Calculated properties

At the LDA level, Sn4Ge3Si5 [Cm] (-1% biaxial strain in the (010) plane) shows a length of lattice vector a of 11.25 Å, a unit-cell parameter b of 4.129 Å, a c of 13.56 Å, a density of 4.392 g/cm^3, a mean distance to the closest neighbouring atom of 2.416 Å and a shortest bond length from Si to its first coordination sphere of 2.286 Å. At the r²SCAN level, V3B4 [Immm] ((010) in-plane biaxial strain of +2%) shows a longest B bond length in the first coordination shell of 1.786 Å and an ε_zz (z normal to the (010) plane) of -1.063 %. At the PW91 level, MnAg3 [Cmmm] (remark: not the ground state) shows a density of states within about 0.2 eV of the Fermi energy of 0.470 states/eV per atom, a mean Fermi velocity ⟨v_F⟩ of 5.339 10⁵ m/s, a spin polarization near E_F of -39.09 % and a largest single-site spin moment (m_max) of 3.821 Bohr magnetons. According to CHGNet 0.3.0 (machine-learned potential), Ba2FeNbO6 (barium ferroniobate) [P4/mmm] (remark: without LO-TO splitting) has a maximum zone-center phonon frequency (no LO-TO splitting) of 644 cm-1. At the AM05 level, ScH2F [P4/mmm] shows an average volume per atom of 15 A^3/atom. According to WC, NaMnO2 [P-1] (at 4.5 GPa) has a total magnetic moment per atom of 0.0 Bohr magnetons per atom. At the PET-MAD-S 1.6 (machine-learned potential) level, ZnS (zinc monosulfide) [P63mc] ((0001) in-plane biaxial strain of -0.8%) shows an elastic strain energy of 1.225 meV/atom and a ⟨σ_∥⟩ (tension positive) of -1.264 GPa. At the PET-OMat-S (machine-learned potential) level, CoVSi4 [R-3m] shows a min. optical phonon freq. at Γ (imag. as negative) of 108.2 cm-1. According to HSE06@PBE, a 2D sheet of Sb2SSeI2 (+3% in-plane biaxial strain) (remark: doubtful: the step to a band edge, which was taken from another method's bands, may not hold here) has a computed bandgap of 2.3 eV. According to LAK, B2TaNbO8 [I-4m2] (remark: doubtful: it includes the strain energy of another functional's geometry) has a formation enthalpy of -2.9 eV/atom. At the r²SCAN level, Ag2I3 [R-3c] (at 4.5 gigapascals) shows a volume change of -10.39 %. At the r²SCAN level, CaIrO3 (calcium iridate) [Cmcm] (at 8 gigapascals) (remark: doubtful) shows a density of states within about 0.2 eV of the Fermi energy of 0.284 states/eV per atom and a largest single-site spin moment (m_max) of 0.620 Bohr magnetons. According to GGA-PBE, Si2CO6 [C222] has a length of lattice vector a of 4.937 Å, a unit-cell parameter b of 8.202 Å, a c of 5.298 Å, a density of 2.541 g/cm^3 and a mean distance to the closest neighbouring atom of 1.493 Å. At the PET-OMat-S (machine-learned potential) level, Ba2LaAl3O9 [P-3m1] shows an average volume per atom of 12 A^3/atom. According to r²SCAN, a 2D sheet of ScTeCl has an electron affinity χ of 4.9 eV. At the GGA-PBE level, TaWTi2Si4 [Pmm2] ((100) in-plane biaxial strain of -1%) shows a density of states within about 0.2 eV of the Fermi energy of 0.432 states/eV per atom. According to LDA, SnSSe [P-3m1] ((0001) in-plane biaxial strain of +1.5%) (remark: doubtful) has a harmonic average of the effective mass of holes over crystal directions of 0.475 m_e. According to GGA-PBEsol, NiTi [P21/m] has an average volume per atom of 13 A^3/atom. Experiment gives NiTi (P21/m) a volume of 13.69 Å³/atom (diffraction). At the PET-MAD-S 1.6 (machine-learned potential) level, MoSn3S8 [R-3m] (remark: without LO-TO splitting) shows a maximum zone-center phonon frequency (no LO-TO splitting) of 337 cm-1. According to GGA-PBEsol, high tridymite (silicon(IV) oxide) (uniaxial strain ε = -2.4% along [11-20]) has an elastic strain energy of 4.688 meV/atom and a uniaxial stress (tension positive) of -3.507 GPa. At the GGA-PBEsol level, Sn2GeSiO8 [I-4] ((110) in-plane biaxial strain of +1.6%) shows an elastic strain energy of 3.389 meV/atom and a ⟨σ_∥⟩ (tension positive) of 3.460 GPa. At the GGA-PBE level, HfSiO4 (hafnium(IV) silicate) [Cmmm] (uniaxial strain ε = +0.75% along [001]) (remark: without LO-TO splitting) shows a maximum zone-center phonon frequency (no LO-TO splitting) of 830 cm-1. Experiment gives unstrained HfSiO4 (I41/amd) a highest zone-centre phonon of 1018 cm⁻¹ (Raman spectroscopy). According to GGA-PBE, RuNbO4 [Cmmm] has an average volume per atom of 11 A^3/atom. At the r2SCAN+D3(BJ) level, AlB5N6 [P-62m] (uniaxial strain ε = +3% along [1-100]) shows an elastic strain energy of 17.33 meV/atom and a uniaxial stress (tension positive) of 19.47 GPa. At the AM05 level, CrNiTe2 [P-3m1] shows a total magnetic moment per atom of 0.7 Bohr magnetons per atom. At the r²SCAN level, ZrRh [Pm-3m] shows a compression modulus of 175 GPa. At the GFN1-xTB (tight binding) level, GeSi3C3Sn [P3m1] ((11-20) in-plane biaxial strain of -1.2%) shows a density of states within about 0.2 eV of the Fermi energy of 0.129 states/eV per atom, an elastic strain energy of 3.687 meV/atom and a ⟨σ_∥⟩ (tension positive) of -3.645 GPa. At the MACE-MPA-0 (machine-learned potential) level, Fe2Pt3Mn3 [P4mm] shows a min. optical phonon freq. at Γ (imag. as negative) of 82.94 cm-1. At the GGA-PBEsol level, TiZrO4 [R-3m] (at 20 gigapascals) shows an electron effective mass of 1.27 m_e. According to LDA, Al4NPAs2 [Pmm2] has a density of states within about 0.2 eV of the Fermi energy of 0.174 states/eV per atom. At the GGA-PBEsol level, HfMoN2 [P-6m2] shows a length of lattice vector a of 3.610 Å, a c of 4.384 Å, a density of 10.15 g/cm^3 and a mean distance to the closest neighbouring atom of 2.084 Å. According to LDA, CsNC [Amm2] has a harmonic average of the effective mass of holes over crystal directions of 1.764 m_e.